DFT results

Experimentally, unstrained Rb2Se (cubic, Fm-3m) has a density of 3.22 g/cm³ (298 K). PBE predicts that cubic dirubidium selenide (+2.4% (110) biaxial strain) has a ρ of 3.015 g/cm^3, an average nearest-neighbor distance ⟨dNN⟩ of 3.514 Å, a minimum first-shell distance around Rb of 3.514 Å, a maximum distance from Rb to its first-shell neighbors of 3.586 Å and an out-of-plane strain ε⊥ for the (110) orientation of -1.956 %.
SevenNet-l3i5 (machine-learned potential) predicts that GaInCu₂O₄ (P3̄m1, trigonal) (+1.12% [11̄00]/[0001] shear strain) has a frequency of the lowest Γ-point optical mode (negative values denote imaginary frequencies) of 46.67 cm⁻¹.
PBEsol predicts that Sc₅In₂N₇ (I4̄m2, tetragonal) has a cell volume per atom of 14.6 Å3/atom.
PBEsol gives PbSi₄Ge₅ (Imm2, orthorhombic) a ρ of 4.931 g/cm^3, an average nearest-neighbor distance ⟨dNN⟩ of 2.432 Å, a unit-cell parameter a of 4.003 Å, a cell parameter along the b axis of 4.020 Å, a lattice constant c of 28.57 Å and an average Pb-site bond length (4 nearest neighbors) of 2.627 Å.
PET-OMat-S (machine-learned potential) gives Cr₂Cs₄S₅ (Cm, monoclinic) a shear modulus (VRH average) of 3.94 GPa, a Young's modulus (Voigt–Reuss–Hill average) of 10.59 GPa, a νH of 0.343, a polycrystalline longitudinal sound velocity of 2.392 km/s, a transverse sound velocity vt of the polycrystalline aggregate of 1.170 km/s and a ΘD (elastic) of 112.8 K.
MACE-MPA-0 (machine-learned potential) gives WTaTi₂N₄ (P3m1, trigonal) a shear modulus (VRH average) of 135.2 GPa, a Young's modulus (Voigt–Reuss–Hill average) of 357.1 GPa, a C11 of 584.4 GPa, a C12 of 221.7 GPa, a C13 of 181.7 GPa and a C33 of 657.3 GPa.
Experiment gives unstrained AlN (P63mc) a volume of 10.43 Å³/atom (diffraction). MACE-MPA-0+D3(BJ) (machine-learned potential) predicts that w-aluminium nitride ([112̄0] axis strained uniaxially by -1.5%) has a cell volume per atom of 10.4 Å3/atom.
PET-OMAD-S+D3(BJ) (machine-learned potential) predicts that In4Se3S (P-3m1) (P-3m1 order with 0% unlike pairs) has a total energy with respect to the P3m1-ordered phase of -0.211 meV atom⁻¹.
PBEsol gives zincblende SnGe (at 2 GPa) a cell volume per atom of 27.5 Å3/atom.
SevenNet-0 (machine-learned potential) gives Ni₄CaSrAs₄ (C2/m, monoclinic) ([100] axis strained uniaxially by +1%) a strain energy Es of 0.361 meV atom⁻¹ and a uniaxial stress (tension positive) of 0.652 GPa.
PET-OMat-S (machine-learned potential) predicts that SnNb₃Zr₃Sb (R3, rhombohedral) (remark: without LO-TO splitting) has a highest phonon wavenumber at q = 0 (without LO–TO splitting) of 218 cm⁻¹.
MACE-MPA-0 (machine-learned potential) predicts that TiCrSiN (R3m, rhombohedral) (+1% (0001) biaxial strain) has a strain energy Es of 1.609 meV atom⁻¹ and a mean in-plane stress σ∥ (positive = tensile) of 2.264 GPa.
When unstrained Nb5Si3 (I4/mcm) is measured, the volume is 15.91 Å³/atom (diffraction). PET-MAD-S 1.6 (machine-learned potential) gives γ-pentaniobium trisilicide (-3% (112̄0) biaxial strain) a cell volume per atom of 15.6 Å3/atom.
As measured, Mg0.25Zn0.75O (alloy, wurtzite, P63mc) has a band gap of 3.8 eV (film, 300 K, optical absorption). AM05 gives MgZn3O4 (P3m1) a calculated energy band gap of 1.22 eV.
PBE+U gives K2LiGdCl6 (Fm-3m) a largest single-site spin moment (m_max) of 6.850 Bohr magnetons.
LDA predicts that Ga₂Cd₃SiO₈ (Cm, monoclinic) has a unit-cell parameter a of 17.78 Å, a cell parameter along the b axis of 3.106 Å, a lattice constant c of 5.855 Å, a ρ of 6.570 g/cm^3, an average nearest-neighbor distance ⟨dNN⟩ of 1.921 Å and a conventional unit cell angle β of 98.46 deg.
PBEsol predicts that HfTi₂CN₂ (C2/c, monoclinic) has a mean density of states in a window of roughly ±0.4 eV centred on EF of 0.326 states/eV per atom and a total energy with respect to the Imm2-ordered phase of -7.762 meV atom⁻¹.
PBE predicts that ZnCd₂MgS₄ (P3m1, trigonal) has a hole conductivity effective mass (directional harmonic mean) of 0.427 m_e.
revPBE+D3 predicts that ZnSiSb₂ (I4̄2d, tetragonal) (remark: doubtful: it includes the strain energy of another functional's geometry) has a ΔHf of 0.09 eV atom⁻¹.
rigid-ion Morse (force field) gives argutite (germanium(IV) oxide) (+1.6% uniaxial deformation along [100], cell otherwise fixed) a strain energy Es of 3.160 meV atom⁻¹ and a uniaxial stress (tension positive) of 6.612 GPa.
Measurements on unstrained AlSb (zincblende, F-43m) find a smallest direct gap of 2.22 eV (298 K, electroreflectance). LDA gives wurtzite AlSb (P63mc) (-0.75% uniaxial strain along [0001]) a calculated Eg (direct) of 0.853 eV.
MACE-MPA-0 (machine-learned potential) predicts that TaHfN (Pmn2₁, orthorhombic) (Pmn21 configuration, 42% heteroatomic pairs) has a transverse sound velocity vt of the polycrystalline aggregate of 2.600 km/s and a ΘD (elastic) of 355.4 K.
PBE gives Cd2Zn3S5 (R3m) a hole conductivity effective mass (directional harmonic mean) of 0.399 m_e.
PBE gives lithium metaantimonate (R3̄, rhombohedral) (biaxially strained by -4.5% in the (112̄0) plane, cell otherwise fixed) an average nearest-neighbor distance ⟨dNN⟩ of 1.982 Å, a minimum first-shell distance around O of 1.970 Å and a maximum distance from O to its first-shell neighbors of 2.053 Å.